## Be1 F4 Li2 (space group Pnma)
r2SCAN+rVV10 results
volume: 8.9 A^3/atom
expt.: Be1 F4 Li2 (R-3): volume 10.82 Å³/atom (diffraction)

## As4 In5 P1 (space group I-4)
r2SCAN+rVV10 results
volume: 27.6 A^3/atom